Computed values

Formula	Space group	System	Method	Remark	Result	measured
CuInS₂ (010) surface	Pna2₁	thickness t = 11.6 Å	OFR2	-	calculated direct gap E_g,dir 0.713 eV	bulk CuInS2 (I-42d): band gap = 1.5 eV (optical absorption and thermoreflectance)
BaZnOS	Pca2₁	-	DD-r²SCANH	-	calculated maximum gap around the Fermi energy 3.898 eV; calculated E_LUMO − E_HOMO 3.898 eV	BaZnOS (Cmcm): optical gap = 3.9 eV (give or take 0.3, at an unstated temperature, by diffuse-reflectance spectroscopy)
Ba₂Cu₃AgO₄	C2/m	-	SevenNet-0 (machine-learned potential)	-	mean atomic volume 17.7 A^3/atom	-
LaCe₂Sn₃Bi₆	C2/m	-	PET-OMat-S (machine-learned potential)	-	G_Hill 15.62 GPa; VRH-averaged elastic modulus E 42.69 GPa; ω_max(Γ) of the simulation cell 114.6 cm⁻¹; enthalpy of mixing ΔH_mix from the P4/mmm end members LaSnBi₂ and CeSnBi₂ 0.345 meV per atom; ν_H 0.367; polycrystalline longitudinal sound velocity 2.793 km s⁻¹	-
LaMn₄Al₈	I4/mmm	-	PBEsol+DMFT	not the ground state	largest local d moment surviving at long times in the paramagnet 1.926 μ_B; max. instantaneous d moment 2.619 μ_B	-
TiNbMo (112̄0) surface	P3m1	thickness t = 6.7 Å	HSE	-	calculated E_gap 0.00 eV	-
sphalerite (ZnS)	-	Bi_S center, sublattice concentration 1/16	GGA-PBEsol	-	calculated maximum gap around the Fermi energy 1.167 eV; calculated E_LUMO − E_HOMO 0.000 eV	undoped ZnS (zincblende, F-43m): band gap = 3.66 eV (300 K)
Bi2Te3SeCl8	P1	-	rev-vdW-DF2	-	mean atomic volume 31.3 A^3/atom	-
BaAu4As2	C2/m	-	MACE-MPA-0 (machine-learned potential)	-	lowest optical phonon frequency at Γ (imaginary shown as negative) 34.04 cm⁻¹	-
SnGe4C	Cm	-	r²SCAN	-	N(E) within ~0.2 eV of E_F 0.090 states/eV per atom	-
ScZrTiAl	P4/nmm	neutral V_Zr center, 32-atom cell, chemical potentials of the pure elements	r²SCAN	-	ΔE_f 2.71 eV	-
SrNiAl2	Cmcm	(001) surface, 10.7 Å film	r²SCAN+rVV10	-	work function φ 3.86 eV	-